Computed values

compound & symmetry & case & functional & remark & highest optical phonon frequency at Γ [cm-1] & experimental value \\
\hline
CaOF & C2/m & - & r2SCAN+D3(BJ) & without LO-TO splitting & 903 & - \\
chalcopyrite SnCdP$_2$ & I$\bar{4}$2d & [110], [001] shear strain component = +4.5% & r²SCAN & without LO-TO splitting & 346 & - \\
TiSn$_2$S$_6$ & C2/m & - & r2SCAN+rVV10 & without LO-TO splitting & 355 & - \\
BiTlF$_4$ & R$\bar{3}$m & - & PBEsol & without LO-TO splitting & 406 & - \\
KTaAs2 & I-42d & - & r²SCAN & without LO-TO splitting & 300 & - \\
stannite-type SnZnCu$_2$Se$_4$ & - & - & r²SCAN & without LO-TO splitting & 228 & SnZnCu2Se4 (I-4): highest zone-centre phonon 236 cm⁻¹ (powder, Raman) \\
In$_2$Ca$_3$Ge & Cmmm & - & HSE06 & without LO-TO splitting & 203 & - \\
MgGe$_2$O$_5$ & Cmcm & - & rigid-ion Morse (force field) & without LO-TO splitting & 926 & - \\
orthorhombic SnWO$_4$ & - & (001) in-plane biaxial strain of +0.5% & PBEsol & without LO-TO splitting & 951 & unstrained SnWO4 (Pnna): highest zone-centre phonon 778 cm⁻¹ (powder, micro-Raman spectroscopy) \\
GaCu$_2$Ca$_3$ & P4/mmm & - & HSE06 & without LO-TO splitting & 173 & - \\
As$_5$P$_3$ & P3m1 & - & r2SCAN+D3(BJ) & without LO-TO splitting & 405 & - \\
NaSnSb & R3m & - & PBEsol & doubtful; without LO-TO splitting & 176 & - \\
α-Ga$_2$O$_3$ & R$\bar{3}$c & uniaxial strain ε = +1.5% along [1$\bar{1}$00] & PBEsol & without LO-TO splitting & 668 & Ga2O3 (corundum, R-3c): highest zone-centre phonon 686.7 cm⁻¹ (film, Raman scattering) \\
Cu$_2$Ru & Immm & - & PBEsol & without LO-TO splitting & 225 & - \\
anti-Ruddlesden-Popper Ca$_4$Sb$_2$O & I4/mmm & - & PBEsol & without LO-TO splitting & 346 & - \\
TiNb$_2$Mg & P4/mmm & - & MACE-MPA-0 (machine-learned potential) & without LO-TO splitting & 254 & - \\
Ag2B2SeTe3 & C2 & +3% biaxial strain in the (001) plane, other dimensions held & r²SCAN & without LO-TO splitting & 510 & - \\
W3Ir & Pm-3n & on the lattice of Cr3Ir & HSE06 & without LO-TO splitting & 412 & - \\
PbSe$_2$ & I4/mcm & (001) in-plane biaxial strain of +1.5% & PET-MAD-S 1.6 (machine-learned potential) & without LO-TO splitting & 245 & - \\
Zn$_3$Hg$_2$CdTe$_6$ & P3m1 & - & r²SCAN & without LO-TO splitting & 189 & - \\
GeSbS$_3$ & R$\bar{3}$ & - & SevenNet-l3i5+D3(BJ) (machine-learned potential) & without LO-TO splitting & 371 & - \\
Pt$_2$Se$_3$Te & P3m1 & at a pressure of 0.5 GPa & r2SCAN+D3(BJ) & without LO-TO splitting & 222 & - \\
Co2NiGa & F-43m & - & PET-OMat-S (machine-learned potential) & without LO-TO splitting & 241 & - \\
Sn$_2$S$_3$Se & C2/m & - & r2SCAN+D3(BJ) & without LO-TO splitting & 333 & - \\
MgCd$_5$STe$_5$ & P3m1 & - & PBEsol & without LO-TO splitting & 277 & - \\
ZnNi$_2$CaSr & Imm2 & - & r²SCAN & without LO-TO splitting & 220 & - \\
Ga$_2$MgSe$_4$ & P$\bar{4}$2m & - & r²SCAN & without LO-TO splitting & 298 & - \\
IrLaSi$_3$ & I4mm & - & PBEsol & without LO-TO splitting & 385 & - \\
RbCsSbF$_5$ & Amm2 & - & r²SCAN & without LO-TO splitting & 538 & - \\
BaGeP2S8 & C2/m & - & r²SCAN & without LO-TO splitting & 602 & - \\
ZnCuAuAg & Pmmm & - & SevenNet-l3i5 (machine-learned potential) & without LO-TO splitting & 165 & - \\
ZnZr$_2$Mg$_2$ & I4/mmm & - & PBEsol & without LO-TO splitting & 259 & - \\